Calculated properties

formula, symmetry, case, functional, result, expt.
Ag3VO4, I-42m, -, r2SCAN+rVV10, magnetization M 0.00 μ_B/atom, -
Na3BrCl2, P-3m1, (10-13) surface, r2SCAN, E_surf 0.26 J/m^2, -
Pb7MnZr8O24, Pm, -, PBEsol, E_f -2.51 eV per atom, -
D019 GaTi₃, "P6₃/mmc, no. 194", (20-21)-oriented surface, r2SCAN, E_surf 2.03 J/m^2, -
D019 Fe3Sn, P63/mmc, -, r2SCAN, formation energy E_f of the most favorable swap defect between two different elements 2.05 eV, -
anti-rutile NTi₂, -, (110)-oriented surface, PBEsol, electron work function 3.61 eV, -
Cr5N6, P63/mcm, interstitial F, r2SCAN, volume change on inserting one F atom 18.6 Å³; change in the cell's net magnetic moment due to a single fluorine interstitial 1 μB, -
rhombohedral NaO₁₂P₃Zr₂, "R-3c, no. 167", -, r2SCAN, electron polaron level below the CBM 1.99 eV; self-trapping energy EST for electrons 0.86 eV; depth of the self-trapped electron level on Zr 1.99 eV, -
triclinic Ag₁₆Ga₁₅S₈ScSe₂₄, "P1, no. 1", -, HSE06, theoretical band gap including spin-orbit coupling 1.66 eV; mass density 5.28 g cm⁻³; energy above the lowest-energy combination of other phases 16 meV atom⁻¹, -
trigonal As₂LaLi₃, "P-3m1, no. 164", (01-12)-oriented surface, r2SCAN, E_surf 0.71 J/m^2, -
rhombohedral Ce₂Mg₂Zn₁₅, "R-3m, no. 166", -, r2SCAN, magnetization M 0.00 μ_B/atom, -
tetragonal GeSi₂Sn, "I-42d, no. 122", -, "derived from HSE06, and from the study of doping limits (r2SCAN, against HSE06's band edges)", energy difference between the n-type and p-type doping limits 2.73 eV, -
tetragonal SrTe₂, "I4/mcm, no. 140", -, r2SCAN, E_f -1.34 eV per atom, -
monoclinic N₆Sc₅Ta, "C2/m, no. 12", Ni interstitial, r2SCAN, binding energy of a single interstitial Ni atom -5.56 eV; volume change on inserting one Ni atom 15.1 Å³; change in the cell's net magnetic moment due to a single nickel interstitial 0.00 μB, -
trigonal Sb₂Se₃, "P-31m, no. 162", -, r2SCAN, atomic volume 45.1 Å³/atom, Sb2Se3 (Pnma): volume = 26.92 Å³/atom (diffraction)
orthorhombic Sc₂Te₃, "Fddd, no. 70", (012)-oriented surface, r2SCAN+rVV10, E_surf 0.59 J/m^2, -